First-principles data

RPA@r²SCAN gives V2Ni [I4/mcm, #140] an E_form of -0.06 eV per atom. HSE06 gives Cs2K2Zn4Sb3P [Cm] a mean atomic volume of 32.5 Å³ per atom. HSE06+D3(BJ) predicts that CI3F [Pnma, #62] (at 1.5 GPa) has a calculated minimum direct energy gap of 2.728 eV. r2SCAN gives TiWCu2Rh2 [Imm2] a density of 11.26 g/cm³, an average nearest-neighbor distance of 2.525 angstrom, a lattice parameter a of 4.652 angstrom, a b-axis length of 5.177 angstrom, a lattice parameter c of 6.913 angstrom and a ⟨d⟩ from the Ti site to its 16 NNs of 2.910 angstrom. r2SCAN gives TiZrN2 [C2/m, #12] a lattice parameter a of 13.70 angstrom, a b-axis length of 3.126 angstrom, a lattice parameter c of 6.250 angstrom, a density of 6.393 g/cm³, an average nearest-neighbor distance of 2.170 angstrom and a conventional unit-cell parameter β of 103.3 °. PBEsol gives tetragonal calcium titanium trioxide (remark: without LO-TO splitting) a maximum zone-center phonon frequency (no LO-TO splitting) of 828 cm⁻¹. PET-MAD-S 1.6 (machine-learned potential) predicts that SrCa2WN4 [Pmn21] has an arithmetic mean of the Voigt and Reuss shear moduli of 28.58 GPa, a Hill Young's modulus E_H of 77.09 GPa, a Poisson's ratio from the Hill-averaged bulk and shear moduli of 0.349, a longitudinal wave speed c_L in a polycrystal of 5.048 km/s, a transverse acoustic velocity v_T in polycrystalline form of 2.433 km/s and an elastic Debye temperature θ_D of 313.4 K. r2SCAN predicts that Sc3InN4 [C2/c, #15] (under biaxial strain of +3% in the (001) plane, other dimensions fixed) has an electron effective mass m* of 0.45 m₀. SG4 gives Ca2Au2GaSn3 [Cm] (at 0.5 GPa) (remark: doubtful: the result may owe much to the strain of another method's geometry) a mean density of states in a window of roughly ±0.2 eV centred on E_F of 0.317 states/eV per atom. PBEsol predicts that MgZn6Se5Te2 [R3m, #160] (remark: doubtful: the gap is so narrow that the bands may be inverted) has an electron effective mass m* of 0.08 m₀. PBEsol gives BaEuCu2Se2F2 [P4mm, #99] (-2% (001) biaxial strain) a magnetic moment per atom of 0.87 Bohr magnetons per atom. r2SCAN predicts that BaAgPO4 [P-42_1m, #113] has a median energy of optical transitions of 10.73 eV and a configurational energy (I-4 ordering taken as zero) of 59.41 meV/atom. r2SCAN predicts that Ta2MoCrN4 [P-6m2, #187] has an E_form of -0.70 eV per atom. Experiment gives Cr2Al (β, I4/mmm) an ordered moment of 0.92 μB (for Cr, low-temperature limit). WC gives Cr2Al [P-3m1, #164] (spin spiral, turn angle 120°) a largest on-site spin moment of 0.000 μ_B. HSE06+D3 gives HfTiS3Se [Pm, #6] (+0.5% (100) biaxial strain) a calculated minimum direct energy gap of 0.996 eV, an energy relative to the unstrained structure of 0.374 meV/atom and an avg. in-plane stress (+ = tension) of 0.819 GPa. LDA predicts that Sn3S2Se2Te2 [P-3m1] (P3m1 order with 17% unlike pairs) (remark: doubtful: it includes the strain energy of another functional's geometry) has a ΔE relative to the P3m1 ordered structure (33% unlike pairs) of 0.139 meV/atom. LDA predicts that HgMoF6 [Fm-3m] (remark: doubtful: it includes the strain energy of another functional's geometry) has an E_form of -2.16 eV per atom. MS0 predicts that Co2C [P-31m] (on the lattice of Co2N) has a mean density of states in a window of roughly ±0.2 eV centred on E_F of 0.894 states/eV per atom. v2-sregTM predicts that LuMnOTe2 [C2/m, #12] has a magnetic moment per atom of 0.81 Bohr magnetons per atom. r2SCAN gives NbNi2Al8 [Immm, #71] (+3% (100) biaxial strain) a longest Ni bond length in the first coordination shell of 2.790 angstrom and a relative change in the (100) interplanar spacing of -2.417 %. rev-vdW-DF2 gives calcium astatide [P-3m1, #164] (+2% (0001) biaxial strain) an electron effective mass m* of 0.20 m₀. PBEsol predicts that Ti2CoAl5 [P4/mmm, #123] (at 3 GPa) has a mean atomic volume of 14.2 Å³ per atom. Experimentally, FeSi (P213) has a Debye temperature of 680 K (single crystal, from elastic constants, from measured low-temperature elastic constants). PBEsol gives iron monosilicide [Pm-3m, #221] an elastic Debye temperature θ_D of 653.7 K. PBEsol predicts that MgAg2SnS4 [I-42m, #121] has an electron effective mass m* of 0.12 m₀.